| Crystal | Space group | Case | lab value | Functional | Remark | Result |
|---|---|---|---|---|---|---|
| InBSb₂ | P4̄m2 | -2% uniaxial strain parallel to [100] | - | r2SCAN meta-GGA | - | volume per atom 26 Å3/atom |
| AlB2-type zirconium boride | - | under uniaxial strain of -2.4% in the [11̄00] direction, other dimensions fixed | - | SevenNet-l3i5 (machine-learned potential) | - | total energy per atom referenced to zero strain 8.874 meV per atom; uniaxial stress (+ tensile, − compressive) -11.70 GPa |
| GeSi5 | Imm2 | +2% uniaxial strain along [001] | - | WC | - | computed direct gap E_g,dir 1.005 eV |
| Cd₈PdNi₃ | Pm3̄m | fixed Ni₃PdIn₈ cell | - | MS-PBEl | doubtful | D(E) averaged from about 0.4 eV below to about 0.4 eV above E_F 0.460 states/eV per atom |
| Ni2Ir | P-6m2 | - | - | DFT-LDA | - | D(E) averaged from about 0.2 eV below to about 0.2 eV above E_F 1.932 states/eV per atom; degree of spin polarisation around E_F -16.35 %; largest atomic spin magnetic moment 0.583 Bohr magnetons |
| CoAgTe4 | P2/m | - | - | HISS | - | volume per atom 26 Å3/atom |
| CoAsS4 | C2/m | - | - | rev-vdW-DF2 | doubtful: it includes the strain energy of another functional's geometry | ΔH_f -0.4 eV per atom |
| Ga₂ScMg | P4/mmm | - | - | MACE-MPA-0 (machine-learned potential) | - | volume per atom 19 Å3/atom |
| Al₅RhRu₄ | P4/m | - | - | r²SCAN+SOC | - | D(E) averaged from about 0.2 eV below to about 0.2 eV above E_F 0.657 states/eV per atom |
| NiSrF₆ | R3̄m | at 4 GPa | NiSrF6 (R-3m) at ambient pressure: volume 12.02 Å³/atom (diffraction) | HSE06 hybrid DFT | - | volume per atom 12 Å3/atom |
| HfTiC2 | Pmmn | - | - | DFT (PBEsol) | - | D(E) averaged from about 0.2 eV below to about 0.2 eV above E_F 0.149 states/eV per atom; G_H 181.1 GPa; Hill-averaged Young's modulus 438.8 GPa; Hill-averaged Poisson ratio 0.212; polycrystalline P-wave velocity 7.273 km/s; transverse elastic wave velocity in the polycrystal 4.398 km/s |
| Sc2Co3Ir | R-3m | - | - | SevenNet-l3i5 (machine-learned potential) | - | G_H 45.77 GPa; Hill-averaged Young's modulus 125.0 GPa; elastic stiffness constant C11 243.5 GPa; elastic stiffness constant C12 132.6 GPa; elastic stiffness constant C13 113.5 GPa; elastic stiffness constant C33 203.7 GPa |
| ZnMoN2 | P63/mmc | - | - | SevenNet-0 (machine-learned potential) | - | volume per atom 10 Å3/atom |
| CuRhTi | C2/c | (010)-plane biaxial strain: +3% | - | r²SCAN+D3(BJ)-ATM | - | D(E) averaged from about 0.2 eV below to about 0.2 eV above E_F 0.485 states/eV per atom; total energy per atom referenced to zero strain 25.60 meV per atom; half-trace of the in-plane stress tensor (compression negative) 9.439 GPa |
| Nb₂Li₂Se₃Te | P3m1 | - | - | MS-PBEl | - | CBM effective mass 0.52 m_e |
| Sr₂Cs₂SbAs | P4mm | - | - | HSE06 hybrid DFT | - | computed band-gap energy 1.7 eV |
| InZn₃ScO₆ | R3m | - | - | HSE12s+SOC | - | computed band-gap energy 3.4 eV |
| Zn₂SrF₆ | C2/m | - | - | HSE06+BSE | - | binding energy of the lowest zero-momentum exciton 1.755 eV; E_opt (first bright exciton) 5.733 eV; n(589 nm) with excitonic effects 1.509 |
| Ni₃Mo₄ | P6/mmm | - | - | PET-OMat-S (machine-learned potential) | - | K_0 238 GPa |
| Co2Al2SnSi | Imma | - | - | GAM | - | volume per atom 15 Å3/atom |
| ordered Al₀.₅Sc₀.₅N | C2/m | (100)-plane biaxial strain: +3% | - | DFT (PBEsol) | - | min. optical phonon freq. at Γ (imag. as negative) 147.1 1/cm |
| Y2Cl2I3Br | P1 | - | - | PBE0-1/3 | - | computed direct gap E_g,dir 5.447 eV |
| Mn₅Cd₂Te₇ | R3m | - | - | MACE-MPA-0 (machine-learned potential) | not the ground state | min. optical phonon freq. at Γ (imag. as negative) 17.07 1/cm |
| SnZnTeO₆ | P312 | - | - | DD-r²SCANH | - | computed direct gap E_g,dir 4.578 eV |
| 3R-molybdenum(IV) selenide | R3m | - | MoSe2 (P63/mmc): formation enthalpy -234.4 kJ/mol (298 K, fluorine combustion calorimetry) | rVV10 | - | ΔH_f -0.6 eV per atom |
| PbAg₂I₄ | C2/m | - | - | PET-MAD-S 1.6 (machine-learned potential) | - | ΔH_f -0.6 eV per atom |
| GaSr₂O₃H | I4mm | - | - | r²SCAN+D3(BJ) | doubtful: it includes the strain energy of another functional's geometry | ΔH_f -2.3 eV per atom |
| NiRh | P4/mmm | - | - | DFT (PBEsol) | - | volume per atom 12 Å3/atom |
| LaPtBN | P4/nmm | - | - | MACE-MPA-0 (machine-learned potential) | - | G_H 64.41 GPa; Hill-averaged Young's modulus 167.7 GPa; elastic stiffness constant C11 206.6 GPa; elastic stiffness constant C12 106.6 GPa; elastic stiffness constant C13 91.61 GPa; elastic stiffness constant C33 281.2 GPa |
| Rb₂SICl₃Br₂ | Fmm2 | - | - | MACE-MPA-0+D3(BJ) (machine-learned potential) | - | ΔH_f -1.2 eV per atom |
| CuHg2GaTe2SeS | P1 | - | - | DFT (PBEsol) | - | G_H 19.65 GPa; Hill-averaged Young's modulus 52.68 GPa; ω_max(Γ) of the simulation cell 295.8 1/cm; mixing energy relative to CuHg₂GaTe₃S and CuHg₂GaSe₃S in the Cm structure 1.035 meV per atom; Hill-averaged Poisson ratio 0.340; polycrystalline P-wave velocity 3.399 km/s |
| Ba4MgZn3Al2 | Cm | - | - | DFT-LDA | - | ΔH_f -0.2 eV per atom |